Computed values

According to PBE+D3(BJ), Si5Ge3 (space group P-43m) (at 2 GPa) has a theoretical smallest direct gap of 0.439 eV.

At the HSE06@PBE level, Ag2PbGeSe4 (space group I-4) shows a theoretical smallest direct gap of 1.611 eV.

At the PBE+D3 level, NaLi3C2O6 (space group C2/m) (at a pressure of 8 GPa) shows a theoretical smallest direct gap of 4.646 eV.

At the r²SCAN level, LuSiGeNbO8 (space group I-4m2) shows a theoretical smallest direct gap of 3.490 eV.

At the HSE06@PBE level, NaLiTa2O6 (space group Fm-3m) (at 2.5 GPa) shows a theoretical smallest direct gap of 4.155 eV.

At the HSE06@PBE level, a 2D slab of GeTe (biaxial strain ε∥ = +2%) shows a theoretical smallest direct gap of 1.339 eV.

According to GW (G0W0@LDA), ScHF2 (space group P4/mmm) has a theoretical smallest direct gap of 6.806 eV.

According to r2SCAN+rVV10, InGa3Se4 (space group P3m1) (-2% biaxial strain in the (0001) plane) has a theoretical smallest direct gap of 1.603 eV.

According to GGA-PBE, ordered Ge0.25Si0.75 (space group P21/m) (at a pressure of 3 GPa) has a theoretical smallest direct gap of 0.241 eV.

According to WC, NaLaZr2O6 (space group P4/mmm) has a theoretical smallest direct gap of 3.272 eV.

At the PBE+D3 level, Al4TeSe2S (space group P3m1) (under +2.25% shear between [1-100] and [0001]) shows a theoretical smallest direct gap of 1.205 eV.

According to HSE06@PBE, Na2SiO3 (space group Cmc21) (-1.2% biaxial strain parallel to (010)) has a theoretical smallest direct gap of 6.050 eV.

At the HSE level, Zn5S2Se2Te (space group I-4m2) shows a theoretical smallest direct gap of 2.049 eV.

At the HSE level, B1 BaS shows a theoretical smallest direct gap of 3.322 eV. In experiments on it, the smallest direct gap is 3.94 eV (NaCl structure, 2 K, at X).

According to GW (G0W0@PBE), Hf2TiO6 (space group P-3m1) (with the lattice vectors of Hf2ZrO6) has a theoretical smallest direct gap of 3.319 eV.

At the GW (G0W0@PBE) level, Ga4PAs3 (space group P3m1) (at 3 GPa) shows a theoretical smallest direct gap of 1.339 eV. When Ga4PAs3 (alloy, F-43m) is measured, the band gap is 1.72 eV (film, photoluminescence).

According to HSE06@PBE, θ-Al2O3 (-3% biaxial strain parallel to (001)) has a theoretical smallest direct gap of 7.187 eV. When unstrained Al2O3 (α, R-3c) is measured, the band gap is 8.7 eV (single crystal).

According to r2SCAN0, Ga5AlN6 (space group P3m1) has a theoretical smallest direct gap of 4.212 eV.

According to GGA-PBEsol, BiIn3O6 (space group R3) (+2% biaxial strain parallel to (0001)) has a theoretical smallest direct gap of 2.135 eV.

At the GGA-PBE level, B1 AgBr shows a theoretical smallest direct gap of 2.441 eV. In the lab, AgBr (phase not stated) shows a smallest direct gap of 4.44 eV (4.2 K, exciton peak plus binding energy, optical absorption).

At the LDA+SOC level, MoSSe (space group P-6m2) (-1.6% [1-100] uniaxial strain) shows a theoretical smallest direct gap of 0.870 eV.

At the rev-vdW-DF2 level, PtZnO2 (space group P4/nmm) shows a theoretical smallest direct gap of 0.811 eV.

At the HSE06@PBE level, MgZn3S2Se2 (space group P3m1) shows a theoretical smallest direct gap of 2.608 eV.

According to HSE06@PBE, BaZrO3 (space group Cmmm) (with the lattice vectors of PbZrO3) has a theoretical smallest direct gap of 5.149 eV. In the lab, unstrained BaZrO3 (cubic perovskite, Pm-3m) shows a smallest direct gap of 4.86 eV (UV-visible transmittance).